Q: What does DFT (LDA) give for the (10-10) face of ordered KCl0.5Br0.5 in R-3m (3.8 Å film)?
A: The calculated smallest direct gap is 3.332 eV.

Task: estimate the DFT (LDA) result for tin replacing scandium (Sn_Sc) (site 3 of 4) in In1 N6 Sc4 Y1 in Cm (1 in 8) (remark: doubtful: it includes the strain energy of another functional's geometry).
Answer: substitution energy 5.1 eV

Task: estimate the DFT-PBEsol result for molybdenum replacing rhenium (Mo_Re) in Re1 W6 in P-1 (1 in 4).
Answer: density of states within about 0.4 eV of the Fermi level 0.596 states/eV per atom

Q: What does rev-vdW-DF2 give for the (11-20) face of Cd1 Hg1 S5 Zn3 in R3m (5.9 Å film)?
A: The electron affinity is 4.1 eV.

Q: What does DFT (LDA) give for zinc replacing aluminum (Zn_Al) (next to 4 P) in ordered AlP0.5As0.5 in P-4m2 (1 in 16) (remark: doubtful: it includes the strain energy of another functional's geometry)?
A: The substitution energy is 1.5 eV.

Task: estimate the vdW-DF result for the (11-20) face of ordered Hf0.25Zr0.75N in P-6m2 (4.7 Å film) (remark: doubtful: it includes the strain energy of another functional's geometry).
Answer: surface energy 2.6 J/m2

Q: What does DFT-PBE give for the (111) surface of NiTi2 in Fm-3m (16.9 Å film)?
A: The mean distance to the nearest neighbour is 2.521 Å, the distance between the film's outermost nuclei is 15.12 Å and the shortest distance between two atoms is 2.510 Å.

Q: What does DFT-PBEsol give for the (001) face of beta-platinous iodide in P2_1/c (10.0 Å film)?
A: The ionization energy is 5.7 eV.

Q: What does DFT-PBE give for the (11-20) face of wurtzite indium monoantimonide in P6_3mc (4.6 Å film)?
A: The ionization energy is 5.0 eV.
Experiment gives InSb (F-43m) an ionisation energy of 4.77 eV (photothreshold).

Q: What does r²SCAN+D3(BJ) give for a neutral native gold interstitial (Au_i) in γ-brass Au5Cd8 (26-atom cell, Cd-rich) (remark: doubtful)?
A: The formation energy is 0.5 eV.

Q: What does DFT-PBE give for a neutral manganese vacancy (V_Mn) (10-fold site) in Bi1 Mn6 Sn1 in P-6m2 (24-atom cell, from the pure elements)?
A: The formation energy is 0.5 eV.

Task: estimate the r²SCAN+D3(BJ) result for Ga2 In2 S1 Se3 in Cm.
Answer: mean spacing of the layers 8.182 Å

Task: estimate the DFT-PBE result for a neutral phosphorus vacancy (V_P) in Cl1 Mg2 P1 in P3m1 (36-atom cell).
Answer: net spin moment of the cell 0.999 μB and largest spin moment on one atom 0.021 μB

Q: What does DFT-PBEsol give for the (110) face of Fe2 Ni3 Ru1 in P4/mmm (3.5 Å film)?
A: The net magnetic moment is 1.2 μB/atom.

Q: What does DFT-PBE give for a sheet of Cd1 Mg1 O4 Sn2 (remark: doubtful)?
A: The ionization energy is 5.3 eV.

Q: What does DFT-r2SCAN give for mercury replacing gallium (Hg_Ga) (site 1 of 3) in ordered Ga1.5Al0.5O3 in R3 (1 in 12)?
A: The calculated widest gap near the Fermi level is 2.841 eV and the calculated gap between filled and empty levels is 0.000 eV.
As measured, Ga1.5Al0.5O3 (alloy, monoclinic beta, C2/m) has a band gap of 5.15 eV (film, XPS energy loss onset).